DFT results

Compound  Symmetry  System  measured  Functional  Remark  Result
Ba3Sc4O9  R-3  -  -  GGA-PBEsol  -  theoretical density 5.388 g/cc; mean NN distance 2.185 Å; a-axis length 5.757 Å; lattice parameter c 23.70 Å; mean first-shell distance at the Sc site 2.107 Å
Nb2Co8NiTa  P3m1  -  -  SevenNet-0 (machine-learned potential)  -  E_f -0.15 eV atom⁻¹
K4Au2PBi  Amm2  under uniaxial strain of +2% in the [100] direction, other dimensions fixed  -  r²SCAN  -  conduction-band effective mass 0.42 m_e
Ge3Si2C  Cm  -  -  optB86b-vdW  -  density of states within about 0.2 eV of the Fermi energy 0.080 states/eV per atom
PtO  F-43m  -  PtO (P42/mmc): volume 12.34 Å³/atom (diffraction)  MACE-MPA-0 (machine-learned potential)  -  volume per atom 14.8 Å^3/atom
Mn2IrCo2PdGa2  P-4m2  -  -  r²SCAN  -  density of states within about 0.2 eV of the Fermi energy 0.336 states/eV per atom; near-E_F spin polarization 20.68 %; largest atomic spin magnetic moment 3.566 Bohr magnetons
YbRuO3  Pnma  -  -  MACE-MPA-0 (machine-learned potential)  -  polycrystalline shear modulus in the Voigt-Reuss-Hill approximation 56.01 GPa; Young's modulus E in the Hill approximation 153.5 GPa; Poisson's ratio (Voigt–Reuss–Hill average) 0.370; polycrystalline longitudinal sound velocity 5.331 km s⁻¹; transverse elastic wave velocity in the polycrystal 2.423 km s⁻¹; θ_D from elastic constants 363.3 K
BaSrRhGe  R3m  -  -  GGA-PBEsol  -  E_f -0.51 eV atom⁻¹
Y3RuPb3Ge2  P-62m  -  -  PET-MAD-S 1.6 (machine-learned potential)  -  wavenumber of the lowest-lying optical phonon at the Brillouin zone centre (negative if imaginary) 69.91 cm⁻¹
SnGe8Si3  P3m1  -  -  GFN1-xTB (tight binding)  -  single-crystal elastic constant C44 23.74 GPa; Poisson's ratio (Voigt–Reuss–Hill average) 0.324; empirical-model Hv 4.161 GPa; polycrystalline longitudinal sound velocity 4.873 km s⁻¹; transverse elastic wave velocity in the polycrystal 2.487 km s⁻¹; θ_D from elastic constants 286.2 K
Li2CdSiTe4  I-42m  -  -  PET-MAD-S 1.6 (machine-learned potential)  -  single-crystal elastic constant C44 15.35 GPa; Poisson's ratio (Voigt–Reuss–Hill average) 0.301; polycrystalline longitudinal sound velocity 3.216 km s⁻¹; transverse elastic wave velocity in the polycrystal 1.716 km s⁻¹; θ_D from elastic constants 182.9 K
BaAu2SiS3Se  P1  P1 order with 40% unlike pairs  -  BEEF-vdW  doubtful: it includes the strain energy of another functional's geometry  E_f -0.89 eV atom⁻¹
InSbTe3  Cmc21  -  -  SevenNet-l3i5+D3(BJ) (machine-learned potential)  -  volume per atom 31.6 Å^3/atom
C3H3N7O3  P-1  biaxially strained by -0.8% in the (100) plane  -  HSE06+D3  -  a-axis length 5.111 Å; length of lattice vector b 7.697 Å; lattice parameter c 9.332 Å; theoretical density 1.768 g/cc; mean NN distance 1.192 Å; shortest bond length from H to its first coordination sphere 1.026 Å
Pu3Cd  P4mm  -  -  GGA-PBEsol  -  theoretical density 16.35 g/cc; mean NN distance 2.683 Å; a-axis length 4.501 Å; lattice parameter c 4.236 Å; mean distance between the cadmium site and the 12 closest atoms 3.161 Å
C5H5NO3S  P21/c  at a pressure of 6 GPa  -  rVV10  doubtful  m_h* (harmonic average over directions) 4.837 m_e
AgCuBi  I4/mmm  +2.4% [100] uniaxial strain  -  GGA-PBEsol  -  density of states within about 0.2 eV of the Fermi energy 0.446 states/eV per atom; strain energy E_s 2.168 meV/atom; σ_uniaxial (tensile > 0) 1.602 GPa
Ca3Ni2O5  Cmmm  -  -  PET-OMat-S (machine-learned potential)  -  wavenumber of the lowest-lying optical phonon at the Brillouin zone centre (negative if imaginary) -89.84 cm⁻¹
SnGeSi4N8  Pm  -0.5% [100] uniaxial strain  -  GGA-PBEsol  -  conduction-band effective mass 0.43 m_e
CsZnP  P-6m2  -0.8% [1-100] uniaxial strain  -  r2SCAN0+SOC  -  calculated VBM–CBM gap 2.29 eV
Mn2N  P-31m  -  -  GGA-PBEsol  -  transverse elastic wave velocity in the polycrystal 3.866 km s⁻¹; θ_D from elastic constants 612.1 K
Au2TeBr6  R-3  -  -  vdW-DF-cx  -  bulk modulus 28 GPa
AgAlSiTe4  I-4  +2.4% uniaxial strain along [001], other dimensions held  -  LAK  -  conduction-band effective mass 0.60 m_e
Ti2TaMoC3  P-1  biaxially strained by +1% in the (010) plane  -  GGA-PBEsol  -  density of states within about 0.4 eV of the Fermi energy 0.431 states/eV per atom; strain energy E_s 3.201 meV/atom; mean in-plane stress σ_∥ (positive = tensile) 4.390 GPa
ScZrTaO6  P-31c  -  -  TPSS  -  E_f -3.20 eV atom⁻¹
CrSe  P63/mmc  -  ordered moment 2.9 μB (powder, for Cr, in the basal plane, neutron diffraction)  LDA  -  density of states within about 0.2 eV of the Fermi energy 0.744 states/eV per atom; near-E_F spin polarization 1.35 %; largest atomic spin magnetic moment 2.357 Bohr magnetons; MCA energy (positive for easy-axis anisotropy) -0.077 meV/atom; MAE density (easy axis if positive) -0.793 MJ/m³; orbital moment of the most magnetic element -0.006 Bohr magnetons
TiTa2SnS8  P2/m  -  -  HSE06+D3(BJ)  -  volume per atom 19.3 Å^3/atom
β-ZrSi  -  -2% [001] uniaxial strain  -  r²SCAN  -  density of states within about 0.2 eV of the Fermi energy 0.248 states/eV per atom; mean carrier speed at the Fermi energy 5.233 10⁵ m/s; strain energy E_s 4.491 meV/atom; σ_uniaxial (tensile > 0) -4.197 GPa
Sr2TiCrO6  P1  -  -  PBE+U  -  largest atomic spin magnetic moment 2.050 Bohr magnetons
Pt4Pd4Ga  I4/mmm  -  -  MACE-MPA-0 (machine-learned potential)  -  bulk modulus 199 GPa
Ag2FeCuSb2O8  P-4  -  -  PET-OMat-S (machine-learned potential)  doubtful: it relaxed to a cell whose proportions differ from the given one's by over 8%  single-crystal elastic constant C44 9.92 GPa; Poisson's ratio (Voigt–Reuss–Hill average) 0.382; polycrystalline longitudinal sound velocity 3.346 km s⁻¹; transverse elastic wave velocity in the polycrystal 1.461 km s⁻¹; θ_D from elastic constants 193.8 K
CrRu2Ir6  C2/m  -  -  HSE  -  calculated VBM–CBM gap 0.00 eV